First-principles data

PBEsol predicts that Bi₂MnFeO₆ (space group R3, #146) has a cell volume per atom of 11.7 Å³ per atom.
r2SCAN predicts that alpha-Na₂MoO₄ (uniaxial strain ε = -0.5% along [001]) has a cell volume per atom of 13.3 Å³ per atom. Measurements on unstrained Na2MoO4 (Fd-3m) find a volume of 13.50 Å³/atom (298 K, diffraction).
PBE gives hexagonal CdS (biaxial ε_∥ = -0.75%, (0001) plane) a cell volume per atom of 25.9 Å³ per atom. In the lab, unstrained CdS (P63mc) shows a volume of 25.12 Å³/atom (diffraction).
PBEsol gives ZrWO₅ (space group Pmn2₁, #31) (biaxial ε_∥ = +1.2%, (010) plane) a cell volume per atom of 14.6 Å³ per atom.
PBEsol gives PbBiSbTe₄ (space group I4̄m2, #119) a cell volume per atom of 34.4 Å³ per atom.
PBEsol gives MgMnS₂ (space group R3m, #160) (remark: not the ground state) a cell volume per atom of 21.8 Å³ per atom.
PBE predicts that cubic perovskite CsHgF₃ (space group Pm3̄m, #221) (biaxial ε_∥ = +2%, (001) plane) has a cell volume per atom of 20.9 Å³ per atom. In experiments on unstrained CsHgF3 (Pm-3m), the volume is 19.09 Å³/atom (diffraction).
MACE-MPA-0 (machine-learned potential) gives Mo₅Co₃Pt₂ (space group P4/mmm, #123) a cell volume per atom of 14.0 Å³ per atom.